[GGA-PBEsol] hcp Rh [P63/mmc]: average volume per atom = 14 Å3/atom; vs measured: Rh (Fm-3m): volume = 13.75 Å³/atom (diffraction)
[PBEsol+D3] BiSbTe3 [R3m], sheet, 1 layer: electron affinity (EA) = 4.4 eV
[GGA-PBEsol] CuPt-type Ga2AsSb, point defect As_{Sb}^0, 28-atom cell, μi = μi(pure element) (remark: doubtful: it includes the strain energy of another functional's geometry): defect formation enthalpy ΔHf = -0.4 eV
[GGA-PBEsol] TaVC2 (tantalum vanadium carbide) [R-3m], (10-10) surface, film thickness 5.3 Å: electronic DOS in a window of about ±0.2 eV centered on the Fermi energy = 0.490 states/eV per atom
[PBE+D3] AlPS4 [P222], F substituting for S (site 2 of 2), 1 in 16: total magnetic moment per cell = 1 μ_B, maximum spin magnetic moment on a single atom = 0.404 μ_B
[PBEsol+D3] 3C-SiC [F-43m], (110) surface, H-terminated 6.2 Å slab: IP = 5.1 eV
[DFT-LDA] Sc2CuS3Se [P-6m2], point defect As_{Se}, substituted fraction x = 1/4 (remark: doubtful: it includes the strain energy of another functional's geometry): ΔE_sub = 1.9 eV
[HSE06 hybrid DFT] Mg3ZnCdO5 (magnesium zinc cadmium oxide) [P2/m] (remark: doubtful: it includes the strain energy of another functional's geometry): formation energy referenced to the R-3m phases of Mg3Zn2O5 and Mg3Cd2O5 = 25.89 meV per atom